Computed values

According to PBEsol+U, a neutral Ni monovacancy (VNi) in a sheet of NiO2 (under -1.5% of biaxial strain in its plane, 36-atom cell) has a theoretical largest eigenvalue gap in the neighborhood of the Fermi level of 0.947 eV and a theoretical HOMO-LUMO energy gap ΔE_HL of 0.040 eV. According to PBE0, CdHg2Te3 in Cm has a theoretical largest eigenvalue gap in the neighborhood of the Fermi level of 1.254 eV and a theoretical HOMO-LUMO energy gap ΔE_HL of 1.254 eV. According to DFT-PBE, CuPt-type In0.5Al0.5P has a theoretical largest eigenvalue gap in the neighborhood of the Fermi level of 1.411 eV and a theoretical HOMO-LUMO energy gap ΔE_HL of 1.411 eV. When In0.5Al0.5P (alloy, F-43m) is measured, the smallest direct gap is 2.69 eV (film, 5 K). According to DFT (LDA), neutral Si on the Ge site (SiGe) (site 2 of 9) in ordered Ge0.9Si0.1 in Cm, #8 (30-atom cell) has a theoretical largest eigenvalue gap in the neighborhood of the Fermi level of 0.233 eV and a theoretical HOMO-LUMO energy gap ΔE_HL of 0.233 eV. According to AM05, a neutral Mg monovacancy (VMg) (site 2 of 2) in Mg3CaH8 in Immm, #71 (24-atom cell) has a theoretical largest eigenvalue gap in the neighborhood of the Fermi level of 1.862 eV and a theoretical HOMO-LUMO energy gap ΔE_HL of 1.862 eV. At the PBE0 level, MgPbSn2O6 in R3 shows a theoretical largest eigenvalue gap in the neighborhood of the Fermi level of 3.689 eV and a theoretical HOMO-LUMO energy gap ΔE_HL of 3.689 eV. According to DFT-PBE, K2NaGaP2 in C2/c has a theoretical largest eigenvalue gap in the neighborhood of the Fermi level of 1.308 eV and a theoretical HOMO-LUMO energy gap ΔE_HL of 1.308 eV. At the DFT-r2SCAN level, a P substitutional (PC) in cubic diamond (C) (1 in 54) shows a theoretical largest eigenvalue gap in the neighborhood of the Fermi level of 3.980 eV and a theoretical HOMO-LUMO energy gap ΔE_HL of 0.000 eV. As measured, undoped C (diamond, Fd-3m) has a band gap of 5.48 eV (0 K).